Computed values

Formula & Symmetry & Case & Theory & Remark & Result & measured \\
\hline
SrAg2SiTe4 & I222 & - & optB88-vdW & - & calculated Eg 0.00 eV & - \\
Ge₂Hg₂P₃Sb & #5 & - & PET-OMat-S+D3(BJ) (machine-learned potential) & - & Hill-averaged shear modulus GH 30.45 GPa; Young's modulus (Voigt–Reuss–Hill average) 78.71 GPa; Poisson's ratio (Voigt–Reuss–Hill average) 0.292; longitudinal wave speed cL in a polycrystal 4.001 km s⁻¹; transverse elastic wave velocity in the polycrystal 2.167 km s⁻¹; θD from the mean sound velocity 248.3 K & - \\
scheelite-type CaO₄W & - & - & r²SCAN & - & atomic volume 13.0 Å3/atom & volume 13.03 Å³/atom (diffraction) \\
Na3AgLi2Sb2 & P3m1 & - & PET-OMat-S (machine-learned potential) & - & Hill-averaged shear modulus GH 9.34 GPa; Young's modulus (Voigt–Reuss–Hill average) 24.93 GPa; highest phonon frequency at q = 0 for the cell used in the calculation 326.2 1/cm; Poisson's ratio (Voigt–Reuss–Hill average) 0.335; longitudinal wave speed cL in a polycrystal 3.191 km s⁻¹; transverse elastic wave velocity in the polycrystal 1.588 km s⁻¹ & - \\
H₂TeTi & #166 & - & rVV10 & - & atomic volume 13.3 Å3/atom & - \\
MgSSeTe₂Tl₂ & #1 & - & GGA-PBEsol & - & atomic volume 31.2 Å3/atom & - \\
barium zirconium titanium nitride (Ba₂ZrTiN₄) & #99 & +2.4% biaxial strain in the (001) plane & r²SCAN & without LO-TO splitting & highest-frequency Γ mode without LO–TO splitting 793 1/cm & - \\
Mo₃Pb intermetallic & #223 & - & WC & - & formation energy from the elements 0.37 eV atom⁻¹ & - \\
tungsten silicide (W₂Si) & #140 & - & SevenNet-l3i5 (machine-learned potential) & - & lowest zone-center optical phonon frequency (negative if imaginary) 99.28 1/cm & - \\
β-TiBr3 & P63/mcm & at 1 GPa & r2SCAN+D3(BJ) & - & atomic volume 26.4 Å3/atom & TiBr3 (R-3) at ambient pressure: volume 28.21 Å³/atom (diffraction) \\
Rh₃Al intermetallic & #221 & - & HSEsol+SOC & - & calculated Eg 0.00 eV & - \\
NbSSe₃W & #156 & - & SOGGA & - & calculated Eg 0.00 eV & - \\